DFT results

Crystal, Symmetry, Method, Volume [Å³/atom], expt.
rhombohedral SnSb2Te4, R-3m, DFT-LDA, 30.8, volume 31.94 Å³/atom (diffraction)